Compound, Space group, Case, Functional, Result, expt.
InScO₃, C2/m, -, r2SCAN meta-GGA, crystal density 5.425 g/cm³; mean nearest-neighbour (NN) spacing 2.057 angstrom; lattice parameter along the a axis 12.00 angstrom; cell length b 3.226 angstrom; unit cell dimension c 6.844 angstrom; conventional-cell β 106.2 deg, -
bismuth selenide, C2/c, -, PBE+D3(BJ), crystal density 7.838 g/cm³; mean nearest-neighbour (NN) spacing 2.796 angstrom; lattice parameter along the a axis 10.69 angstrom; cell length b 7.463 angstrom; unit cell dimension c 7.337 angstrom; conventional-cell β 108.6 deg, Bi2Se3 (R-3m): density 7.51 g/cm³ (298 K)
CdZnGa4O8, F-43m, -1.2% biaxial strain in the (110) plane, GGA-PBEsol, crystal density 6.399 g/cm³; mean nearest-neighbour (NN) spacing 1.991 angstrom; shortest bond length from Ga to its first coordination sphere 1.971 angstrom; longest Ga bond length in the first coordination shell 2.033 angstrom; strain component in the direction normal to (110) 1.121 %, -
SbNbCl₈, Cmmm, -, PBE+D3(BJ), crystal density 3.079 g/cm³; mean nearest-neighbour (NN) spacing 2.393 angstrom; lattice parameter along the a axis 7.257 angstrom; cell length b 9.939 angstrom; unit cell dimension c 7.452 angstrom; first-shell ⟨d⟩ at the Cl site 2.394 angstrom, -
lithium aluminum hydride, I4₁/a, -, GGA-PBEsol, crystal density 1.243 g/cm³; mean nearest-neighbour (NN) spacing 1.717 angstrom; lattice parameter along the a axis 4.518 angstrom; unit cell dimension c 9.940 angstrom; average nearest-neighbor distance at the 8-coordinate Li site 2.068 angstrom, LiAlH4 (P21/c): density 0.92 g/cm³
In₄Ga₃As₇, R3m, "R3m chemical order, 43% hetero-pairs", GGA-PBE, crystal density 5.211 g/cm³; mean nearest-neighbour (NN) spacing 2.559 angstrom; lattice parameter along the a axis 4.249 angstrom; unit cell dimension c 72.94 angstrom, -
PtS2, P-3m1, -, PBE+D3(BJ), crystal density 8.313 g/cm³; mean nearest-neighbour (NN) spacing 2.392 angstrom; lattice parameter along the a axis 3.579 angstrom; unit cell dimension c 4.667 angstrom; average nearest-neighbor distance at the 3-coordinate S site 2.392 angstrom, "density 7.7 g/cm³ (CdI2 type, single crystal, slightly Pt-deficient, hydrostatic weighing), a = 3.543, c = 5.039 Å (Cd(OH)2 type, 293 K, X-ray powder diffraction)"
zinc orthotellurate, R3, -, GGA-PBEsol, crystal density 6.488 g/cm³; mean nearest-neighbour (NN) spacing 1.966 angstrom; lattice parameter along the a axis 5.196 angstrom; unit cell dimension c 13.79 angstrom; average nearest-neighbor distance at the 6-coordinate Zn site 2.131 angstrom, -
La₂Se₂HI, Pmm2, -, PBE+D3(BJ), crystal density 5.876 g/cm³; mean nearest-neighbour (NN) spacing 2.691 angstrom; lattice parameter along the a axis 4.017 angstrom; cell length b 4.109 angstrom; unit cell dimension c 9.649 angstrom; first-shell ⟨d⟩ at the La site 2.360 angstrom, -
HfNbGa₄, Pmmm, -, GGA-PBE, crystal density 8.765 g/cm³; mean nearest-neighbour (NN) spacing 2.656 angstrom; lattice parameter along the a axis 2.924 angstrom; cell length b 4.068 angstrom; unit cell dimension c 8.764 angstrom; average nearest-neighbor distance at the 14-coordinate Nb site 2.973 angstrom, -
ordered Sn₀.₂₅Ge₀.₇₅Te, Pm, -, rev-vdW-DF2, crystal density 6.052 g/cm³; mean nearest-neighbour (NN) spacing 2.814 angstrom; lattice parameter along the a axis 4.576 angstrom; cell length b 4.266 angstrom; unit cell dimension c 11.91 angstrom; conventional-cell β 91.07 deg, -
PbHg₂ZnTe₄, Aem2, -, GGA-PBEsol, crystal density 6.926 g/cm³; mean nearest-neighbour (NN) spacing 2.770 angstrom; lattice parameter along the a axis 9.233 angstrom; cell length b 9.239 angstrom; unit cell dimension c 13.31 angstrom, -
V2CoIrSi8, R3m, -, GGA-PBEsol, crystal density 5.593 g/cm³; mean nearest-neighbour (NN) spacing 2.370 angstrom; lattice parameter along the a axis 3.649 angstrom; unit cell dimension c 44.63 angstrom; average nearest-neighbor distance at the 8-coordinate V site 2.540 angstrom, -
Sn, Pm-3m, -, GGA-PBE, crystal density 6.752 g/cm³; mean nearest-neighbour (NN) spacing 3.079 angstrom; lattice parameter along the a axis 3.079 angstrom; average nearest-neighbor distance at the 6-coordinate Sn site 3.079 angstrom, "Sn (white tin (β, body-centred tetragonal), I41/amd): density 7.3 g/cm³"
B₂PSb, P3m1, -, GGA-PBEsol, crystal density 4.944 g/cm³; mean nearest-neighbour (NN) spacing 2.035 angstrom; lattice parameter along the a axis 3.437 angstrom; unit cell dimension c 5.725 angstrom; average nearest-neighbor distance at the 4-coordinate B site 2.122 angstrom, -
PbGeBi₂, R3m, -, rev-vdW-DF2, crystal density 8.426 g/cm³; mean nearest-neighbour (NN) spacing 2.917 angstrom; lattice parameter along the a axis 3.938 angstrom; unit cell dimension c 30.71 angstrom; first-shell ⟨d⟩ at the Bi site 2.795 angstrom, -
Cu₅CoSn₂, Pmm2, -, GGA-PBE, crystal density 8.978 g/cm³; mean nearest-neighbour (NN) spacing 2.606 angstrom; lattice parameter along the a axis 4.311 angstrom; cell length b 5.387 angstrom; unit cell dimension c 4.891 angstrom; average nearest-neighbor distance at the 12-coordinate Co site 2.707 angstrom, -
Pb₂GeSe₃, P3̄m1, "P3̄m1 chemical order, 17% hetero-pairs", GGA-PBEsol, crystal density 7.721 g/cm³; mean nearest-neighbour (NN) spacing 2.945 angstrom; lattice parameter along the a axis 4.169 angstrom; unit cell dimension c 20.68 angstrom, -
AuAgSe, Pmmm, under 15 GPa pressure, GGA-PBEsol, crystal density 10.66 g/cm³; mean nearest-neighbour (NN) spacing 2.433 angstrom; average nearest-neighbor distance at the 2-coordinate Au site 2.402 angstrom, -
ordered Cd₀.₇₅Hg₀.₂₅Se, Cm, -, GGA-PBEsol, crystal density 6.265 g/cm³; mean nearest-neighbour (NN) spacing 2.633 angstrom; lattice parameter along the a axis 15.92 angstrom; cell length b 4.316 angstrom; unit cell dimension c 7.452 angstrom; conventional-cell β 117.9 deg, -
Cu₂PI, P3m1, -, PBE+D3(BJ), crystal density 5.557 g/cm³; mean nearest-neighbour (NN) spacing 2.300 angstrom; lattice parameter along the a axis 3.758 angstrom; first-shell ⟨d⟩ at the Cu site 2.257 angstrom, -
CaHgCl₄, P4̄m2, -, PBE+D3(BJ), crystal density 4.112 g/cm³; mean nearest-neighbour (NN) spacing 2.634 angstrom; lattice parameter along the a axis 4.642 angstrom; unit cell dimension c 7.168 angstrom; average nearest-neighbor distance at the 4-coordinate Ca site 2.642 angstrom, -
sodium, P6₃/mmc, -, GGA-PBE, crystal density 1.029 g/cm³; mean nearest-neighbour (NN) spacing 3.708 angstrom; lattice parameter along the a axis 3.708 angstrom; unit cell dimension c 6.232 angstrom; average nearest-neighbor distance at the 12-coordinate Na site 3.744 angstrom, "density 1.0095 g/cm³ (hcp, 5 K), a = 3.767, c = 6.154 Å (α)"
ZnFeO₂, P4/mmm, -, rev-vdW-DF2, crystal density 6.252 g/cm³; mean nearest-neighbour (NN) spacing 2.011 angstrom; lattice parameter along the a axis 3.786 angstrom; unit cell dimension c 2.839 angstrom; average nearest-neighbor distance at the 4-coordinate Fe site 1.893 angstrom, -
BaSb₂, Pa3̄, -, GGA-PBEsol, crystal density 4.823 g/cm³; mean nearest-neighbour (NN) spacing 2.927 angstrom; lattice parameter along the a axis 8.065 angstrom; shortest Ba–X distance (X any atom) 3.439 angstrom, -
LaFeS₃, R3m, -, GGA-PBE, crystal density 4.786 g/cm³; mean nearest-neighbour (NN) spacing 2.396 angstrom; lattice parameter along the a axis 6.459 angstrom; unit cell dimension c 8.381 angstrom; average nearest-neighbor distance at the 2-coordinate S site 2.342 angstrom, -
TaVSe5, C2/m, -, GGA-PBE, crystal density 5.303 g/cm³; mean nearest-neighbour (NN) spacing 2.413 angstrom; lattice parameter along the a axis 10.35 angstrom; cell length b 9.727 angstrom; unit cell dimension c 8.123 angstrom; conventional-cell β 106.2 deg, -
AgAlPCl, R3m, -, PBE+D3(BJ), crystal density 4.410 g/cm³; mean nearest-neighbour (NN) spacing 2.534 angstrom; lattice parameter along the a axis 3.693 angstrom; unit cell dimension c 19.25 angstrom; average nearest-neighbor distance at the 3-coordinate Ag site 2.648 angstrom, -
marcasite iron disulfide, -, -, GGA-PBEsol, crystal density 5.065 g/cm³; mean nearest-neighbour (NN) spacing 2.200 angstrom; lattice parameter along the a axis 4.381 angstrom; cell length b 5.351 angstrom; unit cell dimension c 3.355 angstrom; average nearest-neighbor distance at the 3-coordinate S site 2.212 angstrom, "density 4.8 g/cm³ (marcasite), a = 4.447, b = 5.429, c = 3.385 Å (marcasite, single crystal, 160 K, Pnnm setting, single-crystal X-ray diffraction, on the paper's own axes)"
Y₄ZnN₄O, P4̄3m, -, GGA-PBEsol, crystal density 5.668 g/cm³; mean nearest-neighbour (NN) spacing 2.045 angstrom; lattice parameter along the a axis 5.247 angstrom; first-shell ⟨d⟩ at the N site 2.016 angstrom, -
Co₃Fe, Pm3̄m, -, GGA-PBEsol, crystal density 9.141 g/cm³; mean nearest-neighbour (NN) spacing 2.463 angstrom; lattice parameter along the a axis 3.483 angstrom; average nearest-neighbor distance at the 12-coordinate Co site 2.463 angstrom, -
Li2Bi2SO3, Imm2, -, r2SCAN+D3(BJ), crystal density 5.679 g/cm³; mean nearest-neighbour (NN) spacing 2.235 angstrom; lattice parameter along the a axis 4.488 angstrom; cell length b 4.550 angstrom; unit cell dimension c 14.66 angstrom; first-shell ⟨d⟩ at the Li site 2.228 angstrom, -